Computed values

CoNbGe in P4/nmm, No. 129 by MACE-MPA-0 (machine-learned potential) → elastic constant C44 45.55 GPa, Poisson's ratio (Hill average) 0.360, longitudinal speed of sound in a polycrystal 5.535 km/s, transverse speed of sound in a polycrystal 2.585 km/s, elastic Debye temperature 355.6 K
BeBaSbH in P3m1, No. 156 by LAK → mean electron mass 0.64 m_e
ThOHI in R-3m, No. 166 by SevenNet-0+D3(BJ) (machine-learned potential) (remark: without LO-TO splitting) → top optical phonon 1176 cm-1
SnO2 in P-3m1 by DD-r2SCANH → calculated band gap 5.0 eV; vs experiment: SnO2 (rutile, P42/mnm): band gap = 3.7 eV (0 K)
Al2Co3Mo3 in R32, No. 155 by PET-OMat-S (machine-learned potential) (remark: without LO-TO splitting) → top optical phonon 318 cm-1
ottemannite (tin sesquisulfide) in Pnma, No. 62, uniaxial strain ε = +1% along [010] by DFT-PBEsol (remark: without LO-TO splitting) → top optical phonon 309 cm-1
La2Ge2S3OCl2 in Pm, No. 6 by DFT-HSE06 → calculated band gap 1.7 eV
YSc2 in I4/mmm, No. 139 by MACE-MPA-0 (machine-learned potential) → volume 27 Å³/atom
AlAuSr2 in R3m, No. 160 by WC → lowest optical phonon at the zone centre (negative if imaginary) 78.14 cm⁻¹
ferroelectric lithium niobate in R3c, No. 161, (0001) biaxial strain, ε = -0.5% by PET-OMat-S+D3(BJ) (machine-learned potential) → volume 11 Å³/atom; vs experiment: unstrained LiNbO3 (R3c): volume = 10.62 Å³/atom (293 K, diffraction)
wurtzite CdSe in P63mc by DFT-PBEsol → volume 28 Å³/atom; vs experiment: volume = 28.05 Å³/atom (diffraction)
Ir2InPb in P4/mmm by DFT-r2SCAN (remark: without LO-TO splitting) → top optical phonon 175 cm-1
ordered Cd0.25Zn0.75Se in Pmm2, No. 25 by DFT-PBEsol → volume 24 Å³/atom
GaMn2C in C2/m, No. 12 by PET-OMat-S (machine-learned potential) → shear modulus (Hill average) 58.00 GPa, Young's modulus (Hill average) 153.9 GPa, Poisson's ratio (Hill average) 0.327, longitudinal speed of sound in a polycrystal 5.652 km/s, transverse speed of sound in a polycrystal 2.865 km/s, elastic Debye temperature 426.6 K
Mo2Y5LaO12 in P1, No. 1 by DFT-r2SCAN → density 5.543 g/cm³, mean distance to the nearest neighbour 2.172 Å, lattice constant a 6.597 Å, lattice constant b 6.602 Å, lattice constant c 6.675 Å, mean distance from Y to its 6 nearest neighbours 2.286 Å
ilmenite-type zinc metastannate, ε = +3.6% along [0001], all other strain components zero by rigid-ion Morse (force field) → energy relative to the unstrained cell 9.562 meV/atom, uniaxial stress, positive in tension 7.118 GPa
Sn3Ge in C2/m by DFT-PBEsol → volume 32 Å³/atom
Hg3K6O in C2/m, No. 12, at p = 1 GPa by DFT (LDA) → calculated band gap 0.0 eV
NiMoTiHf in P4mm, No. 99, in the unit cell of HfTiMoPd by DFT (LDA) → density of states within about 0.2 eV of the Fermi level 0.872 states/eV per atom, mean Fermi velocity 3.159 10⁵ m/s
AlAu3 in P63/mmc, No. 194 by DFT-HSE06 → energy of formation -0.2 eV/atom
SnGaSb in P-3m1, No. 164 by DFT (LDA) → density of states within about 0.2 eV of the Fermi level 0.045 states/eV per atom, shear modulus (Hill average) 29.37 GPa, Young's modulus (Hill average) 73.71 GPa, elastic constant C11 91.39 GPa, elastic constant C12 29.42 GPa, elastic constant C13 26.85 GPa
Pt2CoFe in P4/mmm, No. 123 by DFT-HSE06 → density of states within about 0.4 eV of the Fermi level 0.321 states/eV per atom, spin polarisation near the Fermi level -35.32 %, largest spin moment on one atom 3.650 μB
Co4RhNb in F-43m, No. 216 by MS1 → density of states within about 0.4 eV of the Fermi level 0.992 states/eV per atom, spin polarisation near the Fermi level -51.15 %, largest spin moment on one atom 1.718 μB
PdLaAs in I41md, No. 109 by MS-PBEl → volume 23 Å³/atom
TaAg3S3Te in R3m, No. 160 by rSCAN → calculated smallest direct gap 2.328 eV
NaAgC2 in P-6m2 by PET-OMat-S+D3(BJ) (machine-learned potential) → highest zone-centre vibration of the computed cell 1978 cm⁻¹
Cd2Cu2Ba2S5 in C2/m, No. 12 by DFT-r2SCAN → static permittivity 15
CuAg4Si in P4/mmm, No. 123 by HISS → volume 19 Å³/atom
AlPSiS in P3m1, No. 156 by HSE06+D3(BJ) → calculated band gap 1.4 eV
Y7InO12 in Pm by DFT-PBEsol → calculated smallest direct gap 2.508 eV
LaCuAlSi2 in I-4m2 by DFT-r2SCAN → density of states within about 0.2 eV of the Fermi level 0.398 states/eV per atom, Drude plasma energy (mean over directions) 4.791 eV, Drude plasma energy (in the basal plane) 3.761 eV, Drude plasma energy (along c) 6.370 eV, resistivity times mean free path, ρλ (mean over directions) 14.41 10⁻¹⁶ Ω m², resistivity times mean free path, ρλ (in the basal plane) 22.73 10⁻¹⁶ Ω m²
GaCuMg2Se4 in I-42m, No. 121 by PET-OMat-S (machine-learned potential) → energy of formation -0.8 eV/atom